First-principles data

We ran PET-OMat-S (machine-learned potential) on W2MoGeC4 (space group #156) (on the lattice of W2MoSiC4) (remark: without LO-TO splitting) and found that its top zone-centre optical mode is 726 cm^-1.

We ran DFT (PBEsol) on ZrVSb (space group I4/mmm) (remark: without LO-TO splitting) and found that its top zone-centre optical mode is 292 cm^-1.

When HfZr2NbN4 (space group #47) is calculated with SevenNet-0 (machine-learned potential) (remark: without LO-TO splitting), the top zone-centre optical mode is 470 cm^-1.

When GaAl3N2As2 (space group #156) is calculated with PET-OMAD-S (machine-learned potential) (remark: without LO-TO splitting), the top zone-centre optical mode is 650 cm^-1.

When MgBi4O8 (space group #2) (-1% biaxial strain in the (001) plane) is calculated with DFT (PBEsol) (remark: without LO-TO splitting), the top zone-centre optical mode is 532 cm^-1.

When Cu2HgSiSeTe3 (space group #8) is calculated with SevenNet-l3i5 (machine-learned potential) (remark: without LO-TO splitting), the top zone-centre optical mode is 346 cm^-1.

We ran PET-OMAD-S+D3(BJ) (machine-learned potential) on β-mercury sulfide (space group #216) (+3% biaxial strain in the (001) plane, other dimensions held) (remark: without LO-TO splitting) and found that its top zone-centre optical mode is 159 cm^-1. Experimentally, HgS (F-43m) has a highest zone-centre phonon of 177 cm⁻¹ (film, optical spectra).

When Tl3TeBr (space group #12) (on the lattice of Tl3TeCl) is calculated with r2SCAN+rVV10 (remark: without LO-TO splitting), the top zone-centre optical mode is 111 cm^-1.

When δ-Al3Ni2 is calculated with PET-OMat-S (machine-learned potential) (remark: without LO-TO splitting), the top zone-centre optical mode is 376 cm^-1.

When GeSe2 (space group I-42d) (+3% biaxial strain in the (110) plane) is calculated with DFT (PBEsol) (remark: without LO-TO splitting), the top zone-centre optical mode is 286 cm^-1.

When ZrSSe (space group #166) is calculated with rev-vdW-DF2 (remark: without LO-TO splitting), the top zone-centre optical mode is 325 cm^-1.

When Zr2ZnN (space group #166) is calculated with DFT (PBEsol) (remark: without LO-TO splitting), the top zone-centre optical mode is 525 cm^-1.

When BaAl2SiSe6 (space group #1) (+2.4% biaxial strain in the (010) plane, other dimensions held) is calculated with hybrid DFT (HSE06) (remark: without LO-TO splitting), the top zone-centre optical mode is 443 cm^-1.

We ran PET-OMat-S (machine-learned potential) on Ca2SF2 (space group P-3m1) (remark: without LO-TO splitting) and found that its top zone-centre optical mode is 318 cm^-1.

When CaCd2Ga2N4 (space group Cm) is calculated with PET-OMat-S (machine-learned potential) (remark: without LO-TO splitting), the top zone-centre optical mode is 651 cm^-1.

When AlB3AsSb3 (space group Pmm2) is calculated with DFT (PBEsol) (remark: without LO-TO splitting), the top zone-centre optical mode is 601 cm^-1.

We ran DFT (PBEsol) on SnHfO3 (space group #160) (remark: without LO-TO splitting) and found that its top zone-centre optical mode is 591 cm^-1.

When Pt2PdZn4 (space group #139) is calculated with DFT (PBEsol) (remark: without LO-TO splitting), the top zone-centre optical mode is 245 cm^-1.

We ran rVV10 on ZrTeH2 (space group R-3m) (remark: without LO-TO splitting) and found that its top zone-centre optical mode is 1176 cm^-1.

When Li5Ni (space group #189) is calculated with MACE-MPA-0 (machine-learned potential) (remark: without LO-TO splitting), the top zone-centre optical mode is 390 cm^-1.

We ran DFT (PBEsol) on CaLa2Cu (space group #123) (remark: without LO-TO splitting) and found that its top zone-centre optical mode is 128 cm^-1.

We ran hybrid DFT (HSE06) on MoPt2 (space group Immm) (-1.5% uniaxial strain along [100], other dimensions held) (remark: without LO-TO splitting) and found that its top zone-centre optical mode is 190 cm^-1.

When TiMoSi2 (space group #25) is calculated with PET-MAD-S 1.6 (machine-learned potential) (remark: without LO-TO splitting), the top zone-centre optical mode is 424 cm^-1.

We ran hybrid DFT (HSE06) on Mg4RhAg (space group #123) (remark: without LO-TO splitting) and found that its top zone-centre optical mode is 338 cm^-1.

We ran DFT (PBEsol) on In2Al2NP3 (space group #38) (-4.5% biaxial strain in the (001) plane, other dimensions held) (remark: without LO-TO splitting) and found that its top zone-centre optical mode is 655 cm^-1.

We ran PET-OMAD-S (machine-learned potential) on Y2GeS (space group #166) (remark: without LO-TO splitting) and found that its top zone-centre optical mode is 253 cm^-1.

We ran SevenNet-0 (machine-learned potential) on Sr3Sc2O6 (space group #139) (remark: without LO-TO splitting) and found that its top zone-centre optical mode is 639 cm^-1.

When Ni2SiO4 (nickel orthosilicate) (space group #227) (+0.8% biaxial strain in the (110) plane) is calculated with hybrid DFT (HSE06) (remark: without LO-TO splitting), the top zone-centre optical mode is 837 cm^-1. In the lab, unstrained Ni2SiO4 (spinel, Fd-3m) shows a highest zone-centre phonon of 849 cm⁻¹ (Raman).

We ran DFT (r2SCAN) on GdSnAl3 (space group #107) (remark: without LO-TO splitting) and found that its top zone-centre optical mode is 344 cm^-1.

When γ-TiAl (space group P4/mmm) (-2% uniaxial strain along [001]) is calculated with HISS (remark: without LO-TO splitting), the top zone-centre optical mode is 320 cm^-1.

When Hf2MoC3 (space group P-3m1) is calculated with DFT (PBEsol) (remark: without LO-TO splitting), the top zone-centre optical mode is 638 cm^-1.

When MoNi (space group Pmma) (on the lattice of MoIr) is calculated with DFT (PBEsol) (remark: without LO-TO splitting), the top zone-centre optical mode is 179 cm^-1.